crystal & space group & case & functional & volume [Å³ per atom] & experiment \\
\hline
Bi1 Pd1 & P6$_3$/mmc, hexagonal & +1.6% uniaxial strain along [1-100] & PBEsol & 22.2 & unstrained Bi1 Pd1 (P63/mmc): volume = 22.04 Å³/atom (diffraction) \\